## ordered Cs₀.₇₅Rb₀.₂₅F (space group Pm3̄m)
PET-MAD-S 1.6 (machine-learned potential) results
formation energy: -2.87 eV/atom

## ordered W₀.₅Mo₀.₅S₂ (space group C2/m), two-dimensional (2D) nanosheet, 2-layer
MACE-MPA-0+D3(BJ) (machine-learned potential) results
cleavage energy: 0.51 J/m2

## Cd₂Hg₂SeTe₃ (space group P3m1), (112̄0) surface, 9.1 Å thick
DFT-PBEsol results
mean distance to the nearest neighbour: 2.711 Å
distance between the film's outermost nuclei: 7.475 Å
shortest distance between two atoms: 2.581 Å

## Ge₂HfO₈Zr (space group I4̄), Bi atom occupying a Ge lattice site (site 2 of 2), 1-in-4 replacement
DFT-HSE06 results
calculated widest gap near the Fermi level: 2.570 eV
calculated gap between filled and empty levels: 0.939 eV
net spin moment of the cell: 0.995 μB
largest spin moment on one atom: 0.158 μB

## Ag₂Sc (space group I4/mmm)
vdW-DF-cx results
density of states within about 0.2 eV of the Fermi level: 0.420 states/eV per atom
mean Fermi velocity: 5.026 10⁵ m/s

## ordered Hf₀.₅Zr₀.₅ (space group R3̄m), neutral vacancy on the Hf sublattice, Zr-rich limit, 32-atom supercell
PET-MAD-S 1.6 (machine-learned potential) results
formation energy: 2.23 eV

## ordered Ga₀.₂Al₀.₈As (space group Cm), neutral Al interstitial, 30-atom supercell, elemental reference states
DFT-PBEsol results
remark: doubtful: it includes the strain energy of another functional's geometry
formation energy: 3.00 eV

## Si₄TaW (space group Cmmm), Nb atom occupying a Ta lattice site, 1-in-6 replacement
PET-OMAD-S (machine-learned potential) results
substitution energy: -0.27 eV

## 2H-GaP, (112̄0) surface, 7.7 Å thick
DFT-PBEsol results
surface energy: 0.77 J/m2
expt.: GaP (F-43m): surface energy 0.94 J/m² ((110) face, fracture energy, fracture experiments)

## AlInN₄Sc₂ (space group Cm)
DFT-PBEsol results
volume: 10.9 Å³/atom

## Al₃Pt₂ (space group P3̄m1)
EAM (force field) results
volume: 16.4 Å³/atom

## S₂SeSn₂Te (space group P3m1), -0.75% biaxial strain in the (0001) plane, indexed on the ordered cell
PBE+D3(BJ) results
density of states within about 0.4 eV of the Fermi level: 0.275 states/eV per atom

## CoHf₆Ni₃Si₆ (space group Cm)
optB88-vdW results
remark: doubtful: it includes the strain energy of another functional's geometry
energy of mixing from Hf3Co2Si3 and Hf3Ni2Si3 in the Cmcm structure: 1.060 meV/atom

## K2NiF4-type Ba₂O₄Pb, Cl atom occupying an O lattice site (next to 2 Pb), 5% Cl-doped
PBEsol+D3 results
calculated widest gap near the Fermi level: 0.939 eV
calculated gap between filled and empty levels: 0.000 eV
expt.: undoped Ba2O4Pb (tetragonal, I4/mmm): band gap 1.7 eV (powder)

## AlCu (space group P6̄m2), (112̄0) surface, 5.6 Å thick
DFT-PBE results
mean distance to the nearest neighbour: 2.474 Å
distance between the film's outermost nuclei: 4.113 Å
shortest distance between two atoms: 2.461 Å

## Pt2NiTe3, (100) film, about 8 Å thick (on the ordered crystal's own axes), with Se for the outermost Te
WC results
density of states within about 0.2 eV of the Fermi level: 0.448 states/eV per atom

## Ga₆SSe₃Te₂, two-dimensional (2D) nanosheet
DFT-PBEsol results
mean in-plane Young's modulus of the sheet: 68.19 N/m

## CGe₃ (space group R3m), neutral vacancy on the Ge sublattice (next to 1 C), Ge-rich limit, 28-atom supercell
DFT-PBEsol results
formation energy: -0.35 eV

## BrFNa₂ (space group R3̄m), neutral vacancy on the Na sublattice, 52-atom supercell, elemental reference states
DFT-PBE results
remark: doubtful: it includes the strain energy of another functional's geometry
formation energy: 3.19 eV

## NaMo3Se3 (space group P63/m), (0001) surface, 4.5 Å film
DFT-PBE results
remark: doubtful
work function: 4.22 eV

## In2Ga4PSb5 (space group Pm)
DFT-PBEsol results
density of states within about 0.4 eV of the Fermi level: 0.081 states/eV per atom

## LuS₂Sc (space group P4/mmm)
MACE-MPA-0 (machine-learned potential) results
highest zone-centre vibration of the computed cell: 287.4 cm⁻¹
energy of mixing from ScS and LuS in the Fm-3m structure: 13.51 meV/atom

## GaSb₃Se₂Te₄ (space group Cm), two-dimensional (2D) nanosheet, 2-layer
PBE+D3(BJ) results
mean distance to the nearest neighbour: 2.855 Å
height between the outermost atoms: 16.65 Å
mean spacing of the layers: 9.720 Å

## CdHgS₃Zn (space group Cm), (010) surface, 4.1 Å thick
DFT-PBE results
surface energy: 0.21 J/m2

## Al₃Ga₂InN₆ (space group Cm), neutral vacancy on the N sublattice (site 2 of 6), 36-atom supercell, elemental reference states
r2SCAN+D3(BJ) results
remark: doubtful: it includes the strain energy of another functional's geometry
formation energy: 5.10 eV

## Al₂Ge₂La (space group P3̄m1), (112̄0) surface, 6.5 Å thick
DFT-PBEsol results
remark: doubtful: it includes the strain energy of another functional's geometry
surface energy: 0.97 J/m2

## NaO₆ScSi₂ pyroxene
DFT-PBEsol results
lattice constant a: 9.856 Å
lattice constant b: 9.030 Å
lattice constant c: 5.352 Å
density: 3.214 g/cm³
mean distance to the nearest neighbour: 1.740 Å
β of the conventional cell: 107.3 °
expt.: a = 9.844, b = 9.044, c = 5.354 Å (X-ray diffraction, on the paper's own axes)

## ordered Zr₀.₅Ti₀.₅O₂ (space group Pc), (010) surface, 9.8 Å thick
DFT (LDA) results
mean distance to the nearest neighbour: 1.881 Å
distance between the film's outermost nuclei: 9.499 Å
shortest distance between two atoms: 1.762 Å

## MnSn₂ (space group I4/mcm), (101) surface, 4.1 Å thick
DFT-r2SCAN results
work function: 4.24 eV

## GeSiW (space group I4mm), (110) surface, 11.5 Å thick
DFT-PBEsol results
density of states within about 0.2 eV of the Fermi level: 0.614 states/eV per atom

## Co₂P₂ReW (space group Pmn2₁), (100) surface, 3.8 Å thick
DFT-PBEsol results
work function: 5.10 eV

## trigonal Te (space group P3121), (0001) surface, 18.0 Å film
DFT-PBEsol results
electron affinity: 5.04 eV
expt.: Te (P3121): electron affinity 4.6 eV